DFT results

Within GGA-PBE, a sheet of TaS2 (+3.2% biaxial strain in its plane) is found to have an electronic density of states near the Fermi level (within about 0.2 eV) of 0.611 states/eV per atom, an energy relative to the unstrained structure of 22.81 meV atom⁻¹ and a mean normal membrane stress (tension positive) of 3.219 N/m.
Within GGA-PBE, NbZrN2 (P4/mmm) (under biaxial strain of -3.6% in the (110) plane, other dimensions fixed) is found to have a lowest zone-centre optic mode frequency (negative when imaginary) of 137.8 1/cm.
VBaSe3 (P63/mmc) (FM state) was studied in GGA-PBEsol, where its electronic density of states near the Fermi level (within about 0.2 eV) equals 0.840 states/eV per atom, its spin polarization near the Fermi level equals 70.15 % and its largest local spin magnetic moment μ_spin equals 0.949 μB.
Within GGA-PBEsol, silver chromium disulfide (AgCrS2) (R3m) is found to have a unit cell dimension a of 3.475 Å, a lattice constant c of 19.99 Å, a mass per unit volume of 5.337 g/cm3 and a mean nearest-neighbour distance of 2.374 Å. In experiments on it, a = 3.496, c = 20.53 Å (rhombohedral).
Within SevenNet-l3i5 (machine-learned potential), V3MoO8 (C2/m) ((001) in-plane biaxial strain of -1.5%) is found to have a cell volume per atom of 11 Å³/atom.
SiC3 (R3m) ((0001) in-plane biaxial strain of -0.75%) was studied in MEAM (force field), where its energy relative to the unstrained structure equals 1.682 meV atom⁻¹ and its avg. in-plane stress (+ = tension) equals -5.063 GPa.
Within PW91, BaSrMgReO6 (F-43m) (+0.75% uniaxial strain along [001]) is found to have a net magnetic moment μ of 0.1 μ_B/atom.
ZrW3Se8 (Pmm2) (+1% [001] uniaxial strain) was studied in PBE+D3(BJ), where its longest Se–X distance (X = first-shell neighbor) equals 2.690 Å and its mean lateral strain ε_lat equals -0.170 %.
cadmium sulphide (CdS) (Fm-3m) (keeping the MnS lattice) was studied in GGA-PBEsol, where its speed of sound (longitudinal, polycrystalline) equals 6.522 km/s, its transverse sound velocity vt of the polycrystalline aggregate equals 2.847 km/s and its θD from the mean sound velocity equals 385.8 K. Measurements on unstrained CdS (P63mc) find a Debye temperature of 210 K (300 K). Measurements on unstrained CdS (hexagonal, class 6mm, P63mc) find a transverse speed of sound of 1.8 km/s (piezoelectrically stiffened shear mode v4D). Measurements on unstrained CdS (wurtzite, P63mc) find a longitudinal speed of sound of 4.24 km/s.
Sn4Cu2NiPd (P-3m1) was studied in GGA-PBEsol, where its cell volume per atom equals 18 Å³/atom.
lithium metasilicate (Li2SiO3) (Cmc21) ((100) in-plane biaxial strain of -2.4%) was studied in r²SCAN, where its harmonic mean of the directional hole effective masses equals 2.191 m0, its energy relative to the unstrained structure equals 6.000 meV atom⁻¹ and its avg. in-plane stress (+ = tension) equals -4.169 GPa.
Ga2PAs (P3m1) was studied in GFN1-xTB (tight binding), where its polycrystalline shear modulus in the Voigt-Reuss-Hill approximation equals 33.45 GPa, its Hill-averaged Young's modulus equals 85.31 GPa, its elastic constant C11 equals 111.5 GPa, its elastic constant C12 equals 46.41 GPa, its elastic constant C13 equals 29.97 GPa and its elastic constant C33 equals 133.0 GPa.
Ni2Ru2V9Ge (I4/mcm) was studied in GGA-PBE, where its largest local spin magnetic moment μ_spin equals 0.000 μB.
Within GGA-PBEsol, NiCoHfSi2 (I-4m2) ((110) in-plane biaxial strain of +2.4%) is found to have an electronic density of states near the Fermi level (within about 0.2 eV) of 0.700 states/eV per atom, a spin polarization near the Fermi level of 2.14 %, a largest local spin magnetic moment μ_spin of 0.246 μB, an energy relative to the unstrained structure of 16.31 meV atom⁻¹ and an avg. in-plane stress (+ = tension) of 8.175 GPa.
Within PET-MAD-S 1.6 (machine-learned potential), ScInAl2N4 (P1) (P1 order with 67% unlike pairs) is found to have a polycrystalline shear modulus in the Voigt-Reuss-Hill approximation of 78.77 GPa, a Hill-averaged Young's modulus of 203.7 GPa, a highest Γ-point phonon frequency of the simulation cell of 750.6 1/cm and a relative energy vs. Pm ordering of -4.793 meV atom⁻¹.
Within LDA, titanium monosilicide (TiSi) (Cmmm) is found to have an electronic density of states near the Fermi level (within about 0.2 eV) of 0.523 states/eV per atom.
Within PBEsol+D3, zinc metasilicate (ZnSiO3) (Imm2) ((010) in-plane biaxial strain of +1%) is found to have a conduction-band effective mass of 0.32 m0.
InCuGeSe4 (I-4) ((001) in-plane biaxial strain of +2%) was studied in r²SCAN, where its cell volume per atom equals 26 Å³/atom.
Ge3Si (P-3m1) (-0.8% [0001] uniaxial strain) was studied in PET-OMAD-S (machine-learned potential), where its lowest zone-centre optic mode frequency (negative when imaginary) equals 51.89 1/cm.
Ge2SSe (R-3m) was studied in PET-OMat-S (machine-learned potential), where its cell volume per atom equals 21 Å³/atom.
A sheet of ZnGeCl6 was studied in CHGNet 0.3.0 (machine-learned potential), where its lowest zone-centre optic mode frequency (negative when imaginary) equals 68.38 1/cm.
IrY (Pm-3m) (keeping the LuIr lattice) was studied in LDA (VWN), where its calculated energy band gap equals 0.0 eV.
Within GGA-PBE, TiHfSe4 (P21/m) (25% unlike-species pairs, P21/m ordering) is found to have a cell volume per atom of 22 Å³/atom.
Li4TiVO6 (C2/c) was studied in PBE+U, where its net magnetic moment μ equals 0.1 μ_B/atom.
CuPt-ordered GaAlAs2 was studied in PBE+D3(BJ) (remark: doubtful: it includes the strain energy of another functional's geometry), where its relative energy vs. P-4m2 ordering equals -0.705 meV atom⁻¹.
NaHTa2O6 (R3) was studied in GGA-PBE, where its enthalpy of formation equals -2.2 eV per atom.
Within rev-vdW-DF2, NbFeO2Se2 (P2/m) (FM state) is found to have a net magnetic moment μ of 0.5 μ_B/atom.
Within r2SCAN+rVV10, dicesium trisulfide (Cs2S3) (Cmc21) (strained +5.4% in shear between [010] and [001]) is found to have a calculated direct band gap of 1.703 eV.
Within PET-OMat-S (machine-learned potential), AlInN2 (P3m1) is found to have a bulk modulus of 148 GPa.
Within HSE06, GaCuSiO4 (Cc) ((001) in-plane biaxial strain of -0.5%) is found to have a calculated energy band gap of 1.8 eV.
Al3In2NAs4 (R3m) was studied in GGA-PBEsol, where its mass per unit volume equals 4.665 g/cm3, its mean nearest-neighbour distance equals 2.347 Å, its unit cell dimension a equals 3.961 Å, its lattice constant c equals 49.07 Å and its average distance from the Al site to the atoms in its nearest-neighbour shell equals 2.339 Å.
Ag (Fm-3m) (+1.2% uniaxial strain along [110]) was studied in SCC-DFTB (tight binding), where its cell volume per atom equals 19 Å³/atom. Measurements on unstrained Ag (Fm-3m) find a volume of 16.87 Å³/atom (diffraction).